Computed values

[revPBE] orthorhombic K2O2 (Cmce): formation energy = -0.9 eV/atom [observed: formation enthalpy = -494.1 kJ/mol, or -1.28 eV/atom (298.15 K)]
[LDA] Ca2MgSi2O7 (P-421m): bulk modulus = 102 GPa [observed: bulk modulus = 93.5 GPa (powder, synchrotron X-ray diffraction)]
[RPBE] cubic Gd2O3: volume = 16 Å³/atom [observed: volume = 15.80 Å³/atom (293 K, diffraction)]
[DD-RSH-CAM] half-Heusler YPtSb, on the r2SCAN structure: calculated least direct gap = 0.76 eV [observed: band gap = 0.16 eV (high-temperature resistivity)]
[HSE06 with spin-orbit coupling] α-Mg3Sb2, on the r2SCAN+rVV10 structure: calculated least direct gap = 1.70 eV
[vdW-DF3-opt2] monoclinic Na2Ti3O7 (P21/m): lattice constant a = 8.555 Å, lattice constant b = 3.792 Å, lattice constant c = 9.137 Å, cell angle β = 101.79 degrees
[PBE] monoclinic InCl3 (C2/m): volume = 32 Å³/atom
[r²SCAN] akimotoite (MgSiO3) (R-3): isotropic shear modulus = 136 GPa, isotropic Young's modulus = 337 GPa, isotropic Poisson's ratio = 0.238, elastic constant C11 = 469 GPa, elastic constant C13 = 82.1 GPa, elastic constant C33 = 382 GPa [observed: shear modulus = 132 GPa (akimotoite), Poisson's ratio = 0.24 (akimotoite), C11 = 472 GPa (ilmenite structure, 298 K), C13 = 70 GPa (ilmenite, single crystal), C33 = 368 GPa (single crystal, Brillouin spectroscopy at room conditions); MgSiO3 (phase not stated): Young's modulus = 90 GPa (ceramic)]
[PBE] pyrite-type OsS2 (Pa-3): volume = 15 Å³/atom [observed: volume = 14.79 Å³/atom (diffraction)]
[revPBE] monoclinic NaNiO2: calculated least direct gap = 0.65 eV
[r2SCANh] hexagonal Lu5In3 (P63/mcm): lattice constant a = 8.820 Å, lattice constant c = 6.400 Å
[r2SCAN0] calcite-type MgCO3: volume = 9 Å³/atom [observed: volume = 9.29 Å³/atom (diffraction)]
[BLYP] KSi2P3 (C2/c): lattice constant a = 10.395 Å, lattice constant b = 10.395 Å, lattice constant c = 21.689 Å, cell angle β = 96.91 degrees
[vdW-DF3-opt2] rhombohedral B6O (R-3m): formation energy = -0.7 eV/atom
[vdW-DF-cx] SrMgF4 (P21): volume = 13 Å³/atom [observed: volume = 13.20 Å³/atom (150 K, diffraction)]
[BEEF-vdW] B1 MgS (remark: without LO-TO splitting): highest zone-center phonon = 218 cm-1 [observed: highest zone-centre phonon = 240 cm⁻¹ (infrared spectroscopy)]
[rev-vdW-DF2] cubic LiI (Fm-3m): calculated least direct gap = 4.35 eV [observed: band gap = 6.1 eV (NaCl structure)]
[AM05] AgPd(IO3)3 (P-1) (remark: it relaxed far from the starting structure): volume = 17 Å³/atom [observed: volume = 15.61 Å³/atom (173 K, diffraction)]
[HSEsol] cubic CeRu4Sb12 (Im-3): calculated band gap = 0.0 eV [observed: optical gap = 0.05 eV (filled skutterudite, optical)]
[vdW-DF3-opt2] Ni3S4 (Fd-3m): spin moment of Ni = 0.00 μB
[vdW-DF2] orthorhombic Cs2Hg3S4 (Ibam): calculated band gap = 1.4 eV [observed: optical gap = 2.8 eV (roughly, at an unstated temperature)]
[LAK] clinopyroxene CaFeSi2O6: lattice constant a = 9.891 Å, lattice constant b = 9.037 Å, lattice constant c = 5.251 Å, cell angle β = 104.23 degrees [observed: a = 9.845, b = 9.029, c = 5.245 Å (single crystal, 298 K, single-crystal X-ray diffraction, on the paper's own axes)]
[r2SCANh] orthorhombic ZrI3 (Pmmn): lattice constant a = 6.707 Å, lattice constant b = 13.118 Å, lattice constant c = 7.587 Å [observed: a = 6.679, b = 12.594, c = 7.292 Å (293 K, diffraction, on the paper's own axes)]
[BLYP] cubic DyNiSb (F-43m) (remark: 4f levels left out): calculated least direct gap = 1.04 eV